formula, symmetry, system, functional, remark, result, experimental value
CrCo2Si Heusler alloy, -, -, r2SCAN meta-GGA, -, bulk elastic modulus 245 GPa, -
BeSiAsP, Cc, -, r2SCAN meta-GGA, -, modulus of rigidity 70 GPa; Young's modulus E 167 GPa, -
BiAu3CaF2, P2_1/m, -, r2SCAN meta-GGA, -, mass density 10.91 g/cm^3; ΔE vs. competing phases 60 meV per atom; E_coh per atom 4.10 eV per atom; D(E_F) 0.18 per eV per atom, -
CdBiLiGeTe4, Pmmm, -, r2SCAN+rVV10, -, formation energy -0.35 eV per atom, -
GaNiO3, R3m, -, r2SCAN+U, -, atomic volume 10.0 A^3/atom, -
Au2CuO4, Fddd, -, r2SCAN meta-GGA, -, mass density 9.41 g/cm^3; ΔE vs. competing phases 79 meV per atom; E_coh per atom 3.41 eV per atom, -
Ti7WN8, Fm-3m, -, r2SCAN meta-GGA, -, bulk elastic modulus 309 GPa, -
NiCo3Fe4Si16, P4/mmm, -, r2SCAN meta-GGA, -, atomic volume 12.7 A^3/atom, -
Tl2CaO4, Cmcm, -, r2SCAN meta-GGA, -, atomic volume 13.9 A^3/atom, volume = 13.72 Å³/atom (diffraction)
AlFeSr2O5, Ima2, -, r2SCAN+U, the crystal is unstable, energy cost of O2 loss 6.12 eV per molecule, -
AlAg2BO4, P-42m, -, r2SCAN meta-GGA, -, calculated smallest direct gap 1.67 eV, -
Zn2Fe5V3, P4/mmm, -, r2SCAN meta-GGA, -, formation energy -0.08 eV per atom, -
NaGaSn, P63mc, -, r2SCAN+rVV10, -, formation energy -0.25 eV per atom, -
IrBi2Se5, C2/m, -, r2SCAN+rVV10, -, atomic volume 25.9 A^3/atom, -
Al2MgSe4, R-3m, -, HSE06 hybrid DFT, -, calculated smallest direct gap 2.05 eV; calculated band gap including spin-orbit coupling 1.90 eV, -
FeW2Ti, Fm-3m, (110) surface, r2SCAN meta-GGA, -, surface energy σ 2.61 J m-2, -